According to GGA-PBEsol, MnFeAl4 [P4/mmm, tetragonal] has a ΔEf of -0.31 eV/atom.
According to HSE, a neutral vacant Al site (VAl) (site 1 of 2) in InAl2BP4 [Pm, monoclinic] (32-atom simulation cell, with respect to the elemental phases) (remark: doubtful: it includes the strain energy of another functional's geometry) has a formation energy E_f of 4.21 eV.
At the r²SCAN level, the (11-20) surface of BaAu3Si [R3m, rhombohedral] (16.9-Å-thick slab) (remark: doubtful: the cells may differ in a second way, such as a distortion that only some of them made, so their differences needn't come from the stated change) shows a specific surface energy of 0.81 J/m^2.
Experiment gives ScNbO4 (P2/c) an optical gap of 4.8 eV (from a fit with excitons, not a Tauc plot, at room temperature, by diffuse reflectance, on a powder). At the r2SCAN+D3(BJ) level, Ca on the Sc site (CaSc) in monoclinic wolframite ScNbO4 (1/4 substitution) shows a theoretical maximum bandgap in the neighbourhood of the Fermi energy of 3.977 eV and a theoretical energy gap between occupied and unoccupied states of 0.000 eV.
At the GGA-PBEsol level, a neutral Ir-on-Na antisite defect (IrNa) in NaRaIrH6 [F-43m, cubic] (supercell size: 36 atoms) shows a net spin magnetisation per cell of 1.997 μB and a largest single-site spin moment (m_max) of 1.641 μB.
According to GGA-PBEsol, CuAg3Ge4P4S4 [R3m, rhombohedral] has a bulk modulus B of 76 GPa.
At the r²SCAN level, a neutral Ti-on-Nb antisite defect (TiNb) in TiNb4C4 [I4/m, tetragonal] (supercell size: 36 atoms) shows an average outward breathing displacement of the defect's nearest neighbours of -0.027 Å and a maximum atomic displacement in the host lattice of 0.029 Å.
At the HSE level, a neutral vacant Zn site (VZn) (site 2 of 4) in MgZn2Se2Te [P3m1, trigonal] (supercell size: 48 atoms) shows a theoretical maximum bandgap in the neighbourhood of the Fermi energy of 1.585 eV and a theoretical energy gap between occupied and unoccupied states of 0.000 eV.
According to HSE, a neutral vacant Ta site (Va_Ta) in TaNb3V2C3 [P3m1, trigonal] (36-atom simulation cell, with respect to the elemental phases) (remark: doubtful: it includes the strain energy of another functional's geometry) has a formation energy E_f of 5.24 eV.
According to r²SCAN, the (110) surface of Cs2InCrI6 [Fm-3m, cubic] (12.5-Å-thick slab) (remark: not the ground state) has a largest single-site spin moment (m_max) of 3.351 μB.
At the r²SCAN level, Ni substituting for Ag (site 1 of 2) in 4H-Ag [P63/mmc] (1 in 36) shows an average distance from the impurity site to the 12 nearest atoms of 2.840 Å and a volume change per atom of -1.149 %.
According to GGA-PBEsol, Ba on the K site (BaK) in K3Ir2O6 [R-3, rhombohedral] (1/12 substitution) has a ΔE_sub of -2.32 eV.
At the r²SCAN level, a neutral Sn-on-Cd antisite (site 2 of 3) in Cd5Sn3Se8 [R-3m] (32-atom cell) shows a DOS within ~0.4 eV of EF of 0.124 states/eV per atom.
According to r²SCAN, Br substituting for S (next to 2 Ac and 1 Y) in Cs2AcYS4 [P2/m] (1 in 16) has a ΔE_sub of 0.97 eV.
According to HSE12s, Ce on the La site (CeLa) in CaLa2CoBi [P2/m, monoclinic] (1/12 substitution) has a DOS within ~0.4 eV of EF of 0.501 states/eV per atom.
At the HSE03 level, the (110) surface of InAl5 [P4/mmm, tetragonal] (4.2-Å-thick slab) (remark: doubtful) shows a DOS within ~0.2 eV of EF of 0.491 states/eV per atom.
At the HSE level, CaCuSn [P-62m, hexagonal] shows a DOS within ~0.2 eV of EF of 0.340 states/eV per atom.
According to HSE, As on the Se site (AsSe) (next to 1 Mo and 2 Re) in a sheet of TaMoReSe6 (1/18 substitution) (remark: doubtful) has an E_vac − E_CBM of 5.04 eV.
At the PBEsol+SOC level, As on the S site (AsS) in Al2SSe2 [I4_1md, tetragonal] (1/6 substitution) shows a net spin magnetisation per cell of 1 μB, a largest single-site spin moment (m_max) of 0.350 μB and a maximum absolute m_orb over all atomic sites of 0.011 μB.
According to HSE12s, Zn on the In site (ZnIn) in InGa2BAs4 [R3m, rhombohedral] (1/4 substitution) has a DOS within ~0.4 eV of EF of 0.086 states/eV per atom.
At the r²SCAN level, the (110) surface of Fe5Si [P4/mmm, tetragonal] (7.9-Å-thick slab) shows a specific surface energy of 2.07 J/m^2.
According to HSE, the (001) surface of Sc4O5 [I4/m, tetragonal] (6.5-Å-thick slab) has a theoretical electronic band gap of 0.00 eV.
At the BEEF-vdW level, NaLi2Ba3SbBi2 [Amm2, orthorhombic] shows a cell volume per atom of 35.2 Å³/atom.
At the PET-OMat-S (machine-learned potential) level, the (110) surface of HfZr3CN3 [P4mm, tetragonal] (11.4-Å-thick slab) shows a specific surface energy of 1.24 J/m^2.
According to r²SCAN, the (11-20) surface of Sc2SeS [P63/mmc] (7.3 Å film) has a specific surface energy of 1.14 J/m^2.
At the GGA-PBEsol level, a neutral vacant Ti site (VTi) in a sheet of HfTiSnS6 (supercell size: 36 atoms) shows a distance between the outermost atomic planes of 4.096 Å, an average outward breathing displacement of the defect's nearest neighbours of -0.196 Å and a maximum atomic displacement in the host lattice of 0.758 Å.
At the LDA level, the (010) surface of Sc3InN4 [Pmmn, orthorhombic] (11.3-Å-thick slab) shows an E_vac − E_CBM of 3.36 eV.
According to GGA-PBEsol, a (110) slab of HfCu2In (thickness ≈ 9 Å, Ni substituted for the outermost Cu) has an electron work function of 4.20 eV.
At the vdW-DF2 level, a neutral Cu vacancy in a sheet of Cu2SnCl6 (36-atom cell) (remark: doubtful) shows an electron work function of 6.53 eV.
According to GGA-PBEsol, the (100) surface of CaFeCoC2 [I-4m2] (6.8 Å film) (remark: doubtful: the gap is so narrow that the bands may be crossed or inverted) has a theoretical electronic band gap of 0.09 eV.
At the GGA-PBEsol level, a (101) slab of Zr5Ga3 (thickness ≈ 7 Å, Al substituted for the outermost Ga) shows a DOS within ~0.2 eV of EF of 1.209 states/eV per atom.
According to r²SCAN, a neutral S vacancy (next to 2 Mo and 1 Nb) in a sheet of NbW2Mo2S10 (30-atom cell) has a theoretical maximum bandgap in the neighbourhood of the Fermi energy of 0.778 eV and a theoretical energy gap between occupied and unoccupied states of 0.000 eV.